DFT results

Experimentally, MgF2 (P42/mnm) has a band gap of 12.4 eV (reflectance).
Q: What does HSE06 hybrid DFT give for fluorite-type magnesium difluoride?
A: The computed least direct gap is 9.41 eV.

Q: What does r2SCAN meta-GGA give for Ca2PtAg (Fm-3m)?
A: The share of sunlight that a flat surface absorbs is 36 %, the plasmonic quality −ε1/ε2 at 633 nm is 0.92, the reflectance at 633 nm is 68 %, the transmittance of daylight through a film 10 nm thick is 44 %, the contrast of the reflectance between polarisations at 633 nm is 0 points and the ratio of the second-greatest to the greatest of the three principal plasma energies is 1.

Task: estimate the r2SCAN meta-GGA result for Pd6In2B (P4/mmm).
Answer: density 10.61 g/cm³, cohesive energy 4.42 eV/atom and states at Fermi level 0.369 per eV per atom

Q: What does r2SCAN meta-GGA give for Pd3Se8 (#148)?
A: The volume is 21.5 Å³ per atom.

Task: estimate the r2SCAN meta-GGA result for LuLF (LiLuF4) (#140).
Answer: shear modulus 35 GPa and Young's modulus 92 GPa

Q: What does r2SCAN meta-GGA give for Ba2LaInN (Cmcm)?
A: The formation energy is -0.76 eV per atom.

Q: What does phonons alone in PBEsol, at 300 K give for LaCuGe2 (Cmcm)?
A: The mean free path of electrons at 300 K is 8.5 nm.

Task: estimate the r²SCAN, from the optical spectrum result for ZrNiP (#62).
Answer: plasma energy of the free electrons 2.65 eV

Task: estimate the r2SCAN meta-GGA result for SrPd3Be (#221).
Answer: volume 17.3 Å³ per atom

When BiRhTe (pyrite type) is measured, the density is 10.61 g/cm³ (298 K, X-ray density).
Q: What does r2SCAN meta-GGA give for BiRhTe (#198)?
A: The density is 10.31 g/cm³, the energy above competing phases is -73 meV/atom and the cohesive energy is 3.75 eV/atom.

Q: What does r²SCAN+rVV10 give for PrRuRh2B2 (#180)?
A: The highest plasma frequency is 5.06 eV and the ratio of the highest to the middle plasma frequency is 1.8.

Q: What does r2SCAN meta-GGA give for NaMgBi (P63mc)?
A: The formation energy is -0.50 eV per atom.

Task: estimate the r²SCAN, for the best-conducting or the mean polarisation result for KHgCl (#63) (wavelength: 633, thickness: 10).
Answer: energy of the lowest plasmon for the best-conducting or the mean polarisation 0.96 eV

Q: What does r²SCAN+rVV10 give for ordered TaO2I0.5Cl0.5 (#38)?
A: The formation energy is -2.52 eV per atom.

Task: estimate the DD-r²SCANH with spin-orbit coupling result for GaSb(PO4)2 (#5).
Answer: excess of the least direct gap over the band gap by DD-r2SCANH 0.03 eV

Q: What does r2SCAN meta-GGA give for Rb7CaLu6F27 (#146)?
A: The volume is 17.2 Å³ per atom.

Task: estimate the r²SCAN+rVV10 result for LuTaCN (#129).
Answer: net magnetic moment 0.00 μB per atom

Task: estimate the r2SCAN meta-GGA result for SrPd2Ge2 (#139).
Answer: resistivity at 300 K of a square wire 8 nm wide in r2SCAN 35.5 μΩ cm

Q: What does r2SCAN meta-GGA give for YScAl2C2O2 (#166)?
A: The computed band gap is 0.54 eV.

Q: What does r²SCAN+rVV10 with independent particles and HSE06's gap, at long wavelengths give for Mo3Se2S4 (#63)?
A: The long-wave birefringence by independent particles is 0.757 and the long-wave refractive index by independent particles is 3.48.

Q: What does r2SCAN meta-GGA give for CdZr(BO3)2 (#148)?
A: The net magnetic moment is 0.00 μB per atom.

Q: What does r2SCAN meta-GGA give for Y2SeS2 (#71)?
A: The net magnetic moment is 0.00 μB per atom.

Task: estimate the r2SCAN meta-GGA result for Sr2MgIrO6 (Fm-3m).
Answer: formation energy -2.32 eV per atom

Q: What does full matrix elements in PBEsol, on HSE06's bands give for KNbS2 (P63/mmc) (carriers: electrons)?
A: The electron mobility from full matrix elements is 76 cm²/(V s).